compound, space group, system, theory, result, lab value
B4 MgO, -, +1.12% [11̄00]/[112̄0] shear strain, PET-OMAD-S (machine-learned potential), lowest Γ-point phonon frequency excluding acoustic modes (imaginary reported as negative) 183.5 1/cm, -
trigonal GaAlN₂, "P3m1, no. 156", -, DFT-PBEsol, lowest Γ-point phonon frequency excluding acoustic modes (imaginary reported as negative) 181.2 1/cm; one-third of the trace of the high-frequency dielectric tensor 5.129; zero-frequency electronic refractive index (directional average) 2.265; birefringence (n_e − n_o) 0.040, "Al0.5Ga0.5N (alloy, P63mc): electronic permittivity = 4.4 (film, in the basal plane, infrared ellipsometry)"